Calculations on langasite-type TaFe3Sr3Si2O14 with r2SCAN+U yield a rms displacement at 298 K (Si, c) of 0.078 Å, a rms displacement at 298 K (Si, perpendicular to c) of 0.084 Å, a rms displacement at 298 K (O, c) of 0.103 Å and a rms displacement at 298 K (O, perpendicular to c) of 0.114 Å.
Calculations on Bi2OS2 (P4/nmm, no. 129) with r2SCAN+rVV10 yield a highest phonon frequency of 513 cm-1, a highest longitudinal phonon frequency at gamma of 513 cm-1, a mean phonon frequency of 181 cm-1, a Debye temperature of the mean phonon frequency of 347 K, a widest phonon gap of 0 cm-1 and a zero point energy of 33.7 meV/atom.
Calculations on Li3AlGeO5 (Pna21) with r2SCAN meta-GGA yield a strongest infrared line of 727 cm-1, a strongest infrared line's intensity of 494 km/mol, a total infrared intensity of 5307 km/mol and a highest polar longitudinal frequency of 914 cm-1.
With r2SCAN meta-GGA, we obtain for TlKO (C2/m, no. 12) a strongest infrared line of 222 cm-1, a strongest infrared line's intensity of 525 km/mol, a total infrared intensity of 1222 km/mol and a highest polar longitudinal frequency of 446 cm-1.
With r2SCAN+U, we obtain for Mn3B7O13F boracite (at 300 K) a frequency below which heat is carried in 100 nm grains (50%) of 86 cm-1 and a frequency below which heat is carried in 100 nm grains (90%) of 324 cm-1.
With r2SCAN+rVV10, we obtain for In4Se3 (Pnnm, no. 58) a highest phonon frequency of 223 cm-1, a highest longitudinal phonon frequency at gamma of 223 cm-1, a mean phonon frequency of 109 cm-1, a Debye temperature of the mean phonon frequency of 209 K, a widest phonon gap of 13 cm-1 and a zero point energy of 20.3 meV/atom. In experiments on it, the Debye temperature is 198 K (from elastic constants, ultrasonic pulse-echo).
Calculations on Sn2La5O12 (C2/m, no. 12) with r2SCAN meta-GGA yield a vibrational free energy (50 K) of 52 meV/atom, a vibrational free energy (100 K) of 50 meV/atom, a vibrational free energy (200 K) of 38 meV/atom, a vibrational free energy (298 K) of 18 meV/atom, a vibrational free energy (600 K) of -84 meV/atom and a vibrational free energy (1000 K) of -276 meV/atom.
Calculations on electrons as charge carriers in beta-MoZnO4 with r2SCAN with spin–orbit coupling yield a highest power factor over relaxation time (300 K) of 4.8 ×10¹⁰ W/(m K² s), a highest power factor over relaxation time (600 K) of 14 ×10¹⁰ W/(m K² s) and a highest power factor over relaxation time (900 K) of 22 ×10¹⁰ W/(m K² s).